First-principles data

orthorhombic tungsten mononitride (space group #62)
functional: vdW-DF-cx
mean atomic volume: 10 A^3/atom
experiment: WN (P-6m2): volume = 10.23 Å³/atom (diffraction)

cubic Os2Y (space group #227)
functional: PET-OMat-S (machine-learned potential)
mean atomic volume: 18 A^3/atom

rhombohedral Ta4SiC5 (space group #160)
functional: rev-vdW-DF2
mean atomic volume: 13 A^3/atom

rhombohedral caesium iodate (space group #160), (0001) in-plane biaxial strain of -1.6%
functional: DFT (PBEsol)
mean atomic volume: 19 A^3/atom
experiment: unstrained CsIO3 (R3m): volume = 20.37 Å³/atom (296 K, diffraction)

triclinic C14H12O8S4 (space group #2), uniaxially strained by +3.6% along [100]
functional: rVV10
remark: doubtful: the cell isn't fully relaxed
mean atomic volume: 11 A^3/atom
experiment: unstrained C14H12O8S4 (P-1): volume = 11.43 Å³/atom (100 K, diffraction)

orthorhombic CuLa2N3 (space group #71), (100) in-plane biaxial strain of -1.2%
functional: HSE06 hybrid DFT
mean atomic volume: 15 A^3/atom

C40 TaSi2 (space group P6422)
functional: SevenNet-0 (machine-learned potential)
mean atomic volume: 15 A^3/atom
experiment: volume = 14.47 Å³/atom (diffraction)

monoclinic SnCd2Se3S (space group #9)
functional: HSE06 hybrid DFT
mean atomic volume: 29 A^3/atom

tetragonal Al2CuRu (space group #123)
functional: DFT (PBEsol)
mean atomic volume: 13 A^3/atom

trigonal Ga2Ag2ScSr (space group #164), uniaxially strained by +1.5% along [0001]
functional: SevenNet-0 (machine-learned potential)
mean atomic volume: 23 A^3/atom

Na2Ag2GeSn (space group P-6m2)
functional: r2SCAN+SOC
mean atomic volume: 21 A^3/atom

Ga3B2SbN3As3 (space group P31m), at 1.5 GPa
functional: DFT (PBEsol)
mean atomic volume: 14 A^3/atom

alpha-silver gallate, (0001) in-plane biaxial strain of +2.25%
functional: r2SCAN meta-GGA
mean atomic volume: 12 A^3/atom
experiment: unstrained AgGaO2 (Pna21): volume = 13.59 Å³/atom (293 K, diffraction)

monoclinic C6H4ClNO (space group #4)
functional: r2SCAN+D3(BJ)
mean atomic volume: 12 A^3/atom

tetragonal YSrF5 (space group #123)
functional: SevenNet-0+D3(BJ) (machine-learned potential)
mean atomic volume: 13 A^3/atom

monoclinic scandium oxide fluoride (space group #14), (001) in-plane biaxial strain of +1%
functional: PET-OMat-S+D3(BJ) (machine-learned potential)
mean atomic volume: 12 A^3/atom
experiment: unstrained ScOF (P21/c): volume = 11.46 Å³/atom (diffraction)